When the (111) surface of Ca3AlO (Pm-3m) (ending in half a plane of O over Ca3Al) is calculated with r2SCAN meta-GGA, the work function is 3.6 eV.
When the (100) surface plane of Ti2VIn (#123) (outermost layer 2 Ti, subsurface VIn) is calculated with r2SCAN meta-GGA, the work function is 3.6 eV.
We ran r2SCAN meta-GGA on the (001) surface of LaAu2Si2 (I4/mmm) (ending in half a plane of Au over Si) and found that its work function is 4.3 eV.
When the (10-12) surface plane of Ti3GaC2 MAX phase (outermost layer a half-occupied layer of Ga2C2, subsurface Ti) is calculated with r2SCAN meta-GGA, the work function is 4.5 eV.
We ran r2SCAN meta-GGA on the (101) surface of Ca2MgRh4Ge3 (P-4m2) (ending in half a plane of Ca over MgRh) and found that its work function is 3.0 eV.
When the (001) surface plane of Pd2PbBi (#8) (outermost layer Pb, subsurface Pd) is calculated with r2SCAN meta-GGA, the work function is 3.9 eV.
We ran r2SCAN meta-GGA on the (102) surface plane of LaSiP3 (#14) (outermost layer La, subsurface P) and found that its work function is 4.5 eV.
We ran r2SCAN meta-GGA on the (100) surface plane of Heusler Ni2MnGe (outermost layer MnGe, subsurface 2 Ni) and found that its work function is 3.9 eV.
We ran r2SCAN meta-GGA on the (121) surface of RhPt4 (I4/m) (ending in RhPt4 over RhPt4) and found that its work function is 5.6 eV.
When the (0001) surface plane of hcp yttrium (outermost layer Y, subsurface Y) is calculated with r2SCAN meta-GGA, the work function is 3.5 eV. When Y (P63/mmc) is measured, the work function is 3.1 eV (photoelectric measurement).
We ran r2SCAN meta-GGA on the (110) surface plane of Ta4Rh5 (#139) (outermost layer 2 Ta, subsurface Rh) and found that its work function is 4.4 eV.
When the (011) surface plane of Pt2Mo-type VNi2 (#71) (outermost layer Ni, subsurface V) is calculated with r2SCAN meta-GGA, the work function is 4.9 eV.
When the (110) surface of ScTa4C4 (I4/m) (ending in TaC over C) is calculated with r2SCAN meta-GGA, the work function is 3.6 eV.
We ran r2SCAN meta-GGA on the (01-12) surface plane of Mo6Fe7 (#166) (outermost layer Mo2Fe2, subsurface Fe, Mo, Fe, Mo, Fe, Mo2Fe2 and MoFe2) and found that its work function is 4.4 eV.
When the (101) surface of ZnIn4Ga (I422) (ending in half a plane of Ga over In) is calculated with r2SCAN meta-GGA, the work function is 4.1 eV.
When the (110) surface plane of SrTiVO5 (#15) (outermost layer O, subsurface SrV) is calculated with r2SCAN meta-GGA, the work function is 3.7 eV.
When the (110) surface of VRh (Cmmm) (ending in Rh over V) is calculated with r2SCAN meta-GGA, the work function is 4.8 eV.
We ran r2SCAN meta-GGA on the (101) surface of Cu3SnF8 (C222) (ending in CuF2 over CuSnF4) and found that its work function is 5.5 eV.
When the (111) surface plane of In4SbAs3 (#215) (outermost layer a half-occupied layer of In, subsurface SbAs3) is calculated with r2SCAN+rVV10, the work function is 4.6 eV.
When the (101) surface plane of YbAu2Si2 (#139) (outermost layer Yb, subsurface Au) is calculated with r2SCAN meta-GGA, the work function is 2.6 eV.
When the (101) surface plane of HfCuSiAs (#129) (outermost layer As, subsurface CuSi) is calculated with r2SCAN meta-GGA, the work function is 5.0 eV.
We ran r2SCAN meta-GGA on the (100) surface of TaCr2 (Fd-3m) (ending in 2 Cr over Ta) and found that its work function is 4.0 eV.
When the (010) surface plane of Fe2B7 (#55) (outermost layer 2 B, subsurface B) is calculated with r2SCAN meta-GGA, the work function is 5.5 eV.
When the (111) surface plane of L21 Ni2MnIn (outermost layer a half-occupied layer of Ni, subsurface In) is calculated with r2SCAN meta-GGA, the work function is 4.3 eV.